With PBEsol, we obtain for the diiron trioxide(0001) surface [R$\bar{3}$c, rhombohedral] (film 8.9 angstroms in thickness) a work function of 3.80 eV. As measured, it has a work function of 5.4 eV (α, single crystal, (0001) face, polished and annealed). Calculations on the InGaAsSb(11$\bar{2}$0) surface [P3m1, trigonal] (film 4.3 angstroms in thickness) with PET-OMAD-S+D3(BJ) (machine-learned potential) yield a γ$_{surf}$ of 0.67 J m-2. Calculations on La2Pd4AsP3 [Amm2] with PBE yield a calculated band gap E$_{g}$ of 0.00 eV. Calculations on an atomically thin sheet of CoIrCl$_{6}$ [C2, monoclinic] (number of layers: 2) with rev-vdW-DF2 yield a conduction band minimum below the vacuum level of 5.52 eV. Calculations on BaHfS3 [P3m1] with r²SCAN+rVV10 yield a calculated band gap E$_{g}$ of 1.74 eV. With LDA, we obtain for an atomically thin sheet of TaWSe$_{4}$ [Pmmn, orthorhombic] (number of layers: 2) an electronic DOS in a window of about ±0.2 eV centered on the Fermi energy of 0.550 states/eV per atom. With PBE, we obtain for SrCaSn2O6 [Fm-3m] (remark: doubtful) a harmonic mean of the directional hole effective masses of 1.035 m₀. Calculations on the wurtzite boron nitride(11$\bar{2}$0) surface (film 5.1 angstroms in thickness) with PBE yield a calculated min. direct gap of 3.941 eV. In experiments on BN (hexagonal (h-BN), P63/mmc), the smallest direct gap is 6.4 eV (film, 300 K, photocurrent spectroscopy). Calculations on the CuPt-ordered InGaAs$_{2}$(11$\bar{2}$0) surface (film 6.3 angstroms in thickness) with PBE yield a conduction band minimum below the vacuum level of 4.52 eV. With r2SCAN, we obtain for N$_{Ge}$ in hexagonal-diamond germanium (biaxial ε$_{∥}$ = -2% on (0001), 25% N) (remark: doubtful) a net spin magnetization integrated over the cell of 0.133 μ_B and a largest local magnetic moment (spin contribution) of 0.049 μ_B. Calculations on the (10-10) surface of hcp Pb [P63/mmc] (12.0 Å film) with LDA yield an electronic DOS in a window of about ±0.2 eV centered on the Fermi energy of 0.547 states/eV per atom. Calculations on Ga$_{3}$P$_{2}$Sb [Imm2, orthorhombic] with PBEsol+D3 yield a V/N of 22.6 Å³ per atom.